Calculated properties

## Mn₂Sn (space group P4/nmm)
MS-B86bl results
electronic DOS in a window of about ±0.2 eV centered on the Fermi energy: 0.633 states/eV per atom
spin polarization near E_F: -27.38 %
maximum site-projected spin moment: 3.728 μB

## BaSnTeO₆ (space group P6̄c2), in the unit cell of BaGeTeO₆
DFT-PBEsol results
remark: without LO-TO splitting
top zone-centre optical mode: 733 cm⁻¹

## AgHg₂InTeSe₃ (space group Cm)
DFT-r2SCAN results
Se–neighbour distance averaged over the 4 closest atoms: 2.667 Å
Te–neighbour distance averaged over the 4 closest atoms: 2.800 Å

## ScMoV₄ (space group F4̄3m)
rMS-RPBEl results
remark: doubtful: the average over energy may be far from the value at the Fermi level itself, and can even change the other way
electronic DOS in a window of about ±0.2 eV centered on the Fermi energy: 1.939 states/eV per atom

## fluorite CeO₂, -1.5% (110) biaxial strain
DFT-r2SCAN results
calculated smallest valence-to-conduction band gap at the same k-point: 2.320 eV
observed: unstrained CeO2 (cubic fluorite, Fm-3m): smallest direct gap = 3.27 eV (powder, UV-vis absorption)

## BaLa₂InN (space group P4/mmm)
DFT-PBEsol results
electronic DOS in a window of about ±0.2 eV centered on the Fermi energy: 0.766 states/eV per atom
Hill-averaged shear modulus G_H: 32.58 GPa
Young's modulus E in the Hill approximation: 82.05 GPa
elastic modulus C11: 113.4 GPa
elastic modulus C12: 45.39 GPa
elastic modulus C13: 23.46 GPa

## NbMoPt4 (space group Pmmm)
PET-MAD-S 1.6 (machine-learned potential) results
average volume per atom: 15.5 Å3/atom

## Li₇TaO₆ (space group R3), +2.4% (0001) biaxial strain
DFT-PBEsol results
static dielectric constant: 13.8

## Ag₅Al (space group P4/mmm)
EAM (force field) results
lowest zone-center optical phonon frequency (negative if imaginary): 51.51 cm⁻¹

## BaSrCu₃O₅ (space group Amm2), -2% (001) biaxial strain
DFT-r2SCAN results
lattice constant a: 3.593 Å
unit cell dimension b: 3.880 Å
c: 19.77 Å
volumetric mass density: 5.972 g/cm³
⟨d_NN⟩: 2.051 Å
d_min(O–first shell): 1.869 Å

## MgGeN₂ (space group I4̄2d)
DFT-r2SCAN results
Debye temperature from elastic wave velocities: 649.7 K

## Ag2CuAl (space group Pmmm)
MACE-MPA-0 (machine-learned potential) results
average volume per atom: 15.6 Å3/atom

## ordered CdS₀.₂₅Se₀.₇₅ (space group Pm), -1.6% (001) biaxial strain
HLE17 results
calculated band-gap energy: 1.62 eV

## Cu₂HgGeTe₃Se (space group Cm)
DFT-PBEsol results
average volume per atom: 26.6 Å3/atom

## HgZn2CdTe4 (space group Pm)
PET-MAD-S 1.6 (machine-learned potential) results
average volume per atom: 31.7 Å3/atom

## MgSn2 (space group R32)
DFT-PBEsol results
remark: doubtful
electronic DOS in a window of about ±0.2 eV centered on the Fermi energy: 0.478 states/eV per atom
intraband plasma frequency ω_p (E ∥ c): 6.625 eV